DFT results

formula, space group, theory, remark, cell volume per atom [Å3/atom], observed
rhombohedral Sb2Te3, R-3m, r2SCAN+D4, -, 33.1, volume = 31.24 Å³/atom (diffraction)
B33 ZrNi, Cmcm, SevenNet-0 (machine-learned potential), -, 16.8, volume = 16.65 Å³/atom (diffraction)
Cs4Bi3Cl3, Cm, optB88-vdW, -, 47.6, -
CoPdGe2, P21, MACE-MPA-0 (machine-learned potential), -, 14.2, -
InGaSSe, P-6m2, PET-OMat-S+D3(BJ) (machine-learned potential), -, 25.3, -
Hf2TiC3, Immm, SevenNet-0 (machine-learned potential), -, 11.9, -
fcc Ir, Fm-3m, PET-OMat-S (machine-learned potential), -, 14.5, volume = 14.15 Å³/atom (diffraction)
ordered Mg2.5Zn0.5Al, Amm2, DFT (PBE), -, 19.9, -
rutile VO2, P4_2/mnm, PET-OMat-S (machine-learned potential), doubtful: it relaxed to a cell whose proportions differ from the given one's by over 8%, 10.3, volume = 9.77 Å³/atom (diffraction)
K3NaTa2Nb2O12, P-4m2, DFT (PBE), -, 13.0, -
monoclinic BaBiO3, C2/m, DFT (PBE), -, 17.1, volume = 16.42 Å³/atom (diffraction)
ZrC, I4/mmm, PET-OMat-S (machine-learned potential), -, 13.1, "ZrC (Fm-3m): volume = 12.98 Å³/atom (298 K, diffraction)"
Ca3AsBr3, Pm-3m, DFT-LDA, -, 27.5, -
NiCo2S4, Fd-3m, DFT (r2SCAN), -, 14.3, -
rock-salt LiCl, Fm-3m, DFT (r2SCAN), doubtful, 16.3, volume = 17.00 Å³/atom (diffraction)
ScIn5Y2N8, Pm, DFT (PBEsol), -, 12.8, -
NbPSe, Immm, DFT (PBEsol), -, 17.0, volume = 17.15 Å³/atom (diffraction)
Sc2InAlN4, Pmmm, MACE-MPA-0 (machine-learned potential), -, 11.2, -
Al2HfO5, Cmcm, MACE-MPA-0 (machine-learned potential), -, 11.3, -
ordered Al0.5Ga0.5Sb, P-4m2, DFT (PBE), -, 30.1, -
Fe7NiB4, Amm2, SevenNet-l3i5 (machine-learned potential), -, 9.0, -
CoNi2Si6, Fmmm, DFT (r2SCAN), -, 12.7, -
L10 NiFe, P4/mmm, DFT (PBE), -, 11.3, volume = 11.49 Å³/atom (diffraction)
tetragonal SrTiO3, I4/mcm, SevenNet-l3i5+D3(BJ) (machine-learned potential), -, 12.0, volume = 11.84 Å³/atom (diffraction)